Simulation summary

PET-MAD-S 1.6 (machine-learned potential) predicts that Hf2MoCN2 [No. 156] has a cell volume per atom of 11.4 Å³/atom. PBE+D3(BJ) predicts that zinc-blende ZnS [No. 216] (+1.5% uniaxial strain along [111]) has a cell volume per atom of 19.5 Å³/atom. In the lab, unstrained ZnS (F-43m) shows a volume of 19.09 Å³/atom (diffraction).